DFT results

InBSbAs in R3m, no. 160 was studied in r²SCAN (remark: doubtful), where its ⟨vF⟩ equals 11.55 10⁵ m/s.
Zn₅S₂Se₂Te in I4̄m2, no. 119 was studied in Stillinger-Weber (force field), where its V/N equals 22.9 Å³ per atom.
the palladium nickel silicide PdNi₃Si₄ in Pm, no. 6 was studied in PET-OMat-S (machine-learned potential) (remark: without LO-TO splitting), where its highest-frequency Γ mode without LO–TO splitting equals 405 cm^-1.
t-tellurium was studied in PET-OMat-S+D3(BJ) (machine-learned potential) (remark: without LO-TO splitting), where its highest-frequency Γ mode without LO–TO splitting equals 135 cm^-1. In the lab, it shows a highest zone-centre phonon of 140 cm⁻¹ (trigonal, 300 K, Raman scattering).